Simulation summary

Ba2GeO4 (I4/mmm) (on the lattice of Ba2SnO4) was studied in DFT (r2SCAN), where its mean distance to the closest neighbouring atom equals 2.180 Å and its average distance from the Ge site to its 6 nearest neighbors equals 2.003 Å.

LuTaN₂O (Pmc2₁, no. 26) was studied in DFT (r2SCAN), where its total (electronic + ionic) dielectric constant equals 35.3.

Within DFT (r2SCAN), SnPt3Ge2 (P6/mmm) (on the lattice of SnCo3Ge2) (remark: without LO-TO splitting) is found to have a top zone-centre optical mode of 370 cm⁻¹.

RaNaSF (P4/nmm, no. 129) was studied in DFT (PBEsol), where its me* equals 0.29 m₀.

Within WC, full-Heusler VFe₂Al is found to have a calculated bandgap of 0.00 eV.

Within DD-PBE0, In₄AlPAs₄ (Imm2, no. 44) (at 1.5 GPa) is found to have a calculated smallest direct gap of 0.791 eV.

HfRhCo₄ (F4̄3m, no. 216) was studied in MACE-MPA-0 (machine-learned potential), where its formation enthalpy equals -0.28 eV per atom.

Within GFN1-xTB (tight binding), In6N5As (P31m) is found to have a bulk modulus K of 70 GPa.

YHfIr₂Al (I4̄m2, no. 119) was studied in DFT (PBEsol), where its density of states within about 0.2 eV of the Fermi energy equals 0.683 states/eV per atom.

GeTe2 (Fdd2) was studied in DFT (PBEsol) (remark: without LO-TO splitting), where its top zone-centre optical mode equals 251 cm⁻¹.

Ta₅Rh (P4/mmm, no. 123) (-2% biaxial strain in the (001) plane) was studied in DFT (r2SCAN) (remark: without LO-TO splitting), where its top zone-centre optical mode equals 196 cm⁻¹.

As measured, KICl2 (P21/c) has a volume of 33.47 Å³/atom (diffraction). Within PET-OMAD-S (machine-learned potential), KICl₂ (P6₃/mmc, no. 194) is found to have a volume per atom of 41.1 Å³/atom.

Within DFT (r2SCAN), MgAg2SiSe2S2 (Pc) is found to have a bulk modulus K of 54 GPa.

Within DFT (r2SCAN), Ga₂AlBAs₄ (P4̄2m, no. 111) is found to have a wavenumber of the lowest-lying optical phonon at the Brillouin zone centre (negative if imaginary) of 88.12 cm⁻¹.

ZnInGaTe₄ (I4̄, no. 82) was studied in hybrid DFT (HSE06), where its unit-cell edge length a equals 6.070 Å, its cell parameter along the c axis equals 12.35 Å, its ρ_calc equals 5.551 g/cc, its mean distance to the closest neighbouring atom equals 2.674 Å and its average nearest-neighbor distance around Te (CN = 3) equals 2.713 Å.

SrMg₂InGe (I4mm, no. 107) was studied in PET-OMAD-S (machine-learned potential) (remark: without LO-TO splitting), where its top zone-centre optical mode equals 249 cm⁻¹.